InRu6La2Si3 (Pmm2) / MACE-MPA-0 (machine-learned potential) (remark: doubtful: it relaxed to a cell whose proportions differ from the given one's by over 8%) / volume 18.3 Å³/atom
wurtzite aluminum nitride (P63mc), -0.8% uniaxial deformation along [0001] / PBEsol+D3 / volume 10.4 Å³/atom [expt.: unstrained AlN (P63mc): volume = 10.43 Å³/atom (diffraction)]
15R-zinc sulfide / GGA-PBEsol / volume 19.2 Å³/atom [expt.: volume = 19.85 Å³/atom (15-layer polytype, diffraction)]
PtIrSi2 (Pmm2) / rSCAN / volume 14.0 Å³/atom
Al3InCd2O8 (Cm) / MACE-MPA-0 (machine-learned potential) / volume 11.8 Å³/atom
ScLuSi2O7 (C2), under 8 GPa pressure / TPSS / volume 11.4 Å³/atom
Mo5Ti3N8 (Pmm2), -1.5% uniaxial deformation along [001] / r²SCAN / volume 9.8 Å³/atom
CaCuP (P63/mmc), -0.75% biaxial strain in the (0001) plane / GGA-PBEsol / volume 17.7 Å³/atom
Cs2TiWI6 (P-3m1) / GGA-PBEsol / volume 35.8 Å³/atom
Ti2FeS2Se2 (C2/m) / GFN1-xTB (tight binding) (remark: doubtful: it relaxed to a cell whose proportions differ from the given one's by over 8%) / volume 16.1 Å³/atom
PtTiSi2 (Pmn21), biaxial ε_∥ = -0.75%, (001) plane / SevenNet-l3i5 (machine-learned potential) / volume 14.7 Å³/atom
GaAlNAs (Pmm2), -0.75% uniaxial strain along [100] / PET-OMat-S (machine-learned potential) / volume 16.5 Å³/atom
WMoO6 (Pmm2) / PET-OMat-S (machine-learned potential) / volume 14.3 Å³/atom
MoWNbSi6 (Fmm2), biaxial ε_∥ = +2.4%, (001) plane / PET-MAD-S 1.6 (machine-learned potential) / volume 14.2 Å³/atom
LiBGeO4 (I-4), biaxial ε_∥ = -2.4%, (001) plane / GGA-PBEsol / volume 9.8 Å³/atom [expt.: unstrained LiBGeO4 (I-4): volume = 9.99 Å³/atom (diffraction)]
Al10MoNb (R-3) / GGA-PBEsol / volume 15.6 Å³/atom
BiSb3Se2Te4 (R3m) / PET-MAD-S 1.6+D3(BJ) (machine-learned potential) / volume 31.3 Å³/atom
Hf3ZrO8 (P2/m) / GGA-PBE / volume 12.9 Å³/atom
InF (Fm-3m) / rVV10 / volume 21.1 Å³/atom
4H-silicon carbide (P63mc), biaxial ε_∥ = -1.5%, (10-10) plane / GFN1-xTB (tight binding) / volume 11.0 Å³/atom [expt.: unstrained SiC (R3m): volume = 10.33 Å³/atom (diffraction)]
Ti5NbC2N2 (C2), biaxial ε_∥ = +2%, (001) plane / GGA-PBEsol / volume 11.8 Å³/atom
R8 Si (R-3) / spline MEAM (force field) (remark: doubtful) / volume 17.2 Å³/atom [expt.: Si (Fd-3m): volume = 20.02 Å³/atom (diffraction)]
WZrSi2 (Pmmm) / GGA-PBEsol / volume 15.8 Å³/atom
Ta2HfC2Si (P3m1) / GGA-PBE / volume 13.7 Å³/atom
CdZnO2 (P4/mmm), biaxial ε_∥ = +2.4%, (100) plane / r²SCAN / volume 11.9 Å³/atom
GaInS2 (P3m1) / DFT-LDA / volume 22.9 Å³/atom
Sn8SSe3Te4 (C2/m) / PET-MAD-S 1.6 (machine-learned potential) / volume 29.5 Å³/atom
GaPb2SbO6 (P4/mmm), +2.25% uniaxial deformation along [110] / GGA-PBEsol / volume 12.7 Å³/atom
BaSb2 (P21/m) / GGA-PBEsol / volume 33.8 Å³/atom
Al2TaZr3C2 (P3m1), -1.5% uniaxial deformation along [0001] / r²SCAN / volume 16.4 Å³/atom
ZrTi2BaO6 (R32), under 6 GPa pressure / PET-OMat-S (machine-learned potential) / volume 12.1 Å³/atom
AlSc5Y2N8 (C222) / DFT-LDA / volume 11.4 Å³/atom